Calculated properties

* breithauptite (NiSb) [P63/mmc]: r2SCAN+rVV10 volumetric mass density 8.85 g cm⁻³, energy of cohesion 4.13 eV per atom, electronic DOS g(EF) 0.417 per eV per atom; vs measured: density 8.74 g/cm³ (breithauptite, X-ray density)
* V₃MgSi₂O₈(201) slab [Cmcm]: r2SCAN+U ionization potential 4.70 eV
* BiGaZrO5 [Cc]: r2SCAN+rVV10 computed minimum vertical gap between the valence and conduction bands 3.71 eV
* InCoV₄CaSi [Pmma], spin polarization neglected: DFT-r2SCAN volumetric mass density 5.63 g cm⁻³, energy of cohesion 4.44 eV per atom, electronic DOS g(EF) 0.81 per eV per atom
* MoFe₃O₆ [R3̄]: r2SCAN+U shear modulus G 79 GPa, elastic modulus 204 GPa
* MoNi₂O₅ [I4₁/amd]: DFT-r2SCAN shear modulus G 51 GPa, elastic modulus 135 GPa
* HgBrF2 [P-3m1]: DFT-r2SCAN volume 20.1 Å³ per atom
* TaInF₃ [P1]: DFT-r2SCAN formation energy from the elements -2.47 eV per atom
* ReTi₅Ba₂O₁₄ [R3̄m]: r2SCAN+U energy gain of the lowest magnetic state found (collinear or noncollinear) over the trial's own order 18.1 meV per magnetic atom, frozen-geometry noncollinear (NCL) energy gain 10.9 meV per magnetic atom, angle between the nearest non-collinear spins 120 degrees, energy gain of noncollinear order over the lowest collinear state 10.9 meV per magnetic atom, noncoplanar energy gain ΔE vs. the lowest collinear or coplanar spin arrangement 0.0 meV per magnetic atom, energy of the FM state above the lowest magnetic order (collinear or noncollinear) 160 meV per magnetic atom
* TiAsO₃ [P2₁/c]: r2SCAN+U+rVV10 volumetric mass density 4.31 g cm⁻³, signed distance to the hull of all other phases (positive above) 75 meV/atom, electronic DOS g(EF) 0.03 per eV per atom
* TcNi2B2 [Imm2]: DFT-r2SCAN shear modulus G 86.7 GPa, elastic modulus 236 GPa
* MnCe₂Se₄ [Pc]: DFT-r2SCAN magnetization M 0.00 μB/atom
* Ti₃CrLi₂N₆ [Pm]: DFT-r2SCAN formation energy from the elements -1.33 eV per atom
* Nb₄K₂O₁₁ [P1]: DFT-PBEsol formation energy from the elements -2.63 eV per atom
* NbAs₂(201̄) slab [C2/m]: DFT-r2SCAN surface energy γ 1.10 J/m²
* Tl4TiO4 [P42/n]: DFT-r2SCAN volumetric mass density 7.69 g cm⁻³, signed distance to the hull of all other phases (positive above) 54 meV/atom, energy of cohesion 4.26 eV per atom
* V₂O₅ [Pnma]: r2SCAN+U+rVV10 volume 12.4 Å³ per atom; vs measured: V2O5 (Pmmn): volume 12.80 Å³/atom (292 K, diffraction)
* ScBaP₂ [Cmme]: DFT-r2SCAN magnetization M 0.00 μB/atom
* Zn₃PtPdIrCoCr [P4mm]: DFT-r2SCAN formation energy from the elements -0.29 eV per atom
* TcAs₃ [Pnma]: DFT-HSE06 energy release (−ΔE) on reactive uptake of O₂ 3.91 eV per molecule, first-step gravimetric O₂ capacity 11.2 %
* CuAgCaCl₄ [Pm]: DFT-r2SCAN formation energy from the elements -1.49 eV per atom
* MoSbO4 [P-421m]: r2SCAN+U volume 12.0 Å³ per atom
* TaV2In [Cmcm]: DFT-r2SCAN volume 16.9 Å³ per atom
* NiCaB [P4/nmm], spin polarization neglected: DFT-r2SCAN formation energy from the elements -0.27 eV per atom